Pb2SSe in P-4m2; HSE; calculated E_g^dir: 1.150 eV [experiment: PbS0.5Se0.5 (alloy, Fm-3m): band gap = 0.33 eV (300 K)]
cubic KTaO3, under uniaxial strain of -1.2% in the [001] direction; PBEsol0; calculated E_g^dir: 4.873 eV [experiment: unstrained KTaO3 (Pm-3m): smallest direct gap = 4.35 eV (single crystal, spectroscopic ellipsometry)]
In3Ga2P2Sb3 in C2, +1.6% biaxial strain in the (010) plane; HISS; calculated E_g^dir: 1.172 eV; energy difference ΔE with respect to the unstrained lattice: 4.273 meV/atom; half-trace of the in-plane stress tensor (compression negative): 1.502 GPa
Ca5B3O9F in No. 8, under 6 GPa; LDA; calculated E_g^dir: 4.388 eV
hexagonal InGaO3 in No. 194; mTASK; calculated E_g^dir: 3.517 eV [experiment: InGaO3 (β-Ga2O3 type, C2/m): band gap = 3.3 eV (approximate)]
Ba2Ca2SiGeSe8 in Pm; GW (G0W0@r²SCAN); calculated E_g^dir: 3.369 eV
In6P2As3Sb in Pmm2; mTASK; calculated E_g^dir: 0.410 eV
Mg2CdZnO4 in No. 115, +2% biaxial strain parallel to (001); HSE; calculated E_g^dir: 2.928 eV
LiHgBr3 in No. 12, +1% biaxial strain parallel to (001); LDA; calculated E_g^dir: 1.676 eV
MgZn3Se3Te in No. 38; r²SCAN; calculated E_g^dir: 1.726 eV
Hf2ZrS3Se3 in No. 156, under 2 GPa; Hartree-Fock; calculated E_g^dir: 7.783 eV
HfTiN2O in No. 107, -0.8% biaxial strain parallel to (110); HSE; calculated E_g^dir: 2.439 eV